Computed values

Crystal, Space group, lab value, Method, Result
monoclinic Li3Cd2SbO6, C2/m, -, HISS, theoretical HISS band gap 4.39 eV; theoretical difference between the lowest direct and fundamental band gaps (E_dir − Eg) in HISS 0.35 eV
trigonal calcium magnesium nitride, P-3m1, "band gap 3.2 eV (trigonal P-3m1, powder, 300 K, diffuse reflectance)", HISS, theoretical HISS band gap 4.11 eV; theoretical difference between the lowest direct and fundamental band gaps (E_dir − Eg) in HISS 0.00 eV
alpha-gallium oxide, -, "band gap 5.1 eV (α, corundum)", HISS, theoretical HISS band gap 5.88 eV; theoretical difference between the lowest direct and fundamental band gaps (E_dir − Eg) in HISS 0.27 eV
orthorhombic Ga3BO6, Pnma, -, HISS, theoretical HISS band gap 6.23 eV; theoretical difference between the lowest direct and fundamental band gaps (E_dir − Eg) in HISS 0.06 eV
orthorhombic Tl2GeO3, P2_12_12_1, -, HISS, theoretical HISS band gap 2.64 eV; theoretical difference between the lowest direct and fundamental band gaps (E_dir − Eg) in HISS 0.01 eV
monoclinic Sr23HgSi8O40, P2, -, HISS, theoretical HISS band gap 4.94 eV
monoclinic Li4Ca3Ge2N6, C2/m, -, HISS, theoretical HISS band gap 4.66 eV; theoretical difference between the lowest direct and fundamental band gaps (E_dir − Eg) in HISS 0.08 eV
LiCaYMg3N4, Pc, -, HISS, theoretical HISS band gap 3.96 eV; theoretical difference between the lowest direct and fundamental band gaps (E_dir − Eg) in HISS 0.00 eV
tetragonal Y2Zn4HfO4S5, P-4m2, -, HISS, theoretical HISS band gap 4.29 eV; theoretical difference between the lowest direct and fundamental band gaps (E_dir − Eg) in HISS 0.00 eV
monoclinic indium aluminum oxide InAlO3, C2/m, -, HISS, theoretical HISS band gap 5.42 eV; theoretical difference between the lowest direct and fundamental band gaps (E_dir − Eg) in HISS 0.12 eV
monoclinic Li4Ca3Si2N6, C2/m, -, HISS, theoretical HISS band gap 4.47 eV; theoretical difference between the lowest direct and fundamental band gaps (E_dir − Eg) in HISS 0.21 eV
trigonal magnesium beryllium aluminum nitride MgBe2Al2N4, P-3m1, -, HISS, theoretical HISS band gap 4.75 eV; theoretical difference between the lowest direct and fundamental band gaps (E_dir − Eg) in HISS 0.28 eV
monoclinic Ag2CdSiSe2S2, C2, -, HISS, theoretical HISS band gap 2.18 eV; theoretical difference between the lowest direct and fundamental band gaps (E_dir − Eg) in HISS 0.12 eV
trigonal gallium aluminum oxide Ga5AlO9, P-3, -, HISS, theoretical HISS band gap 6.28 eV; theoretical difference between the lowest direct and fundamental band gaps (E_dir − Eg) in HISS 0.22 eV
2H-silicon carbide, P6_3mc, "band gap 3.33 eV (2H, indirect, exciton gap)", HISS, theoretical HISS band gap 3.67 eV; theoretical difference between the lowest direct and fundamental band gaps (E_dir − Eg) in HISS 2.03 eV
trigonal CaAs2O6, P-31m, -, HISS, theoretical HISS band gap 6.87 eV; theoretical difference between the lowest direct and fundamental band gaps (E_dir − Eg) in HISS 0.28 eV
orthorhombic MgAl2SiN4, Pmn2_1, -, HISS, theoretical HISS band gap 6.66 eV; theoretical difference between the lowest direct and fundamental band gaps (E_dir − Eg) in HISS 0.12 eV
monoclinic ZnIn2SiP4, Pc, -, HISS, theoretical HISS band gap 2.34 eV; theoretical difference between the lowest direct and fundamental band gaps (E_dir − Eg) in HISS 0.00 eV
cubic Na3B3C20, Pm-3n, -, HISS, theoretical HISS band gap 4.83 eV; theoretical difference between the lowest direct and fundamental band gaps (E_dir − Eg) in HISS 0.03 eV
monoclinic ordered Mg0.8Zn0.2S, P2_1, -, HISS, theoretical HISS band gap 4.90 eV; theoretical difference between the lowest direct and fundamental band gaps (E_dir − Eg) in HISS 0.00 eV
orthorhombic Ba2LuZrHO5, Pmma, -, HISS, theoretical HISS band gap 5.72 eV; theoretical difference between the lowest direct and fundamental band gaps (E_dir − Eg) in HISS 0.01 eV
Na3Cd2SbO6, C2/c, -, HISS, theoretical HISS band gap 4.10 eV; theoretical difference between the lowest direct and fundamental band gaps (E_dir − Eg) in HISS 0.06 eV
triclinic Ba18Y11BiMo6O54, P-1, -, HISS, theoretical HISS band gap 1.42 eV
tetragonal ordered Mg0.6Zn0.4O, I4/mmm, -, HISS, theoretical HISS band gap 5.13 eV; theoretical difference between the lowest direct and fundamental band gaps (E_dir − Eg) in HISS 0.92 eV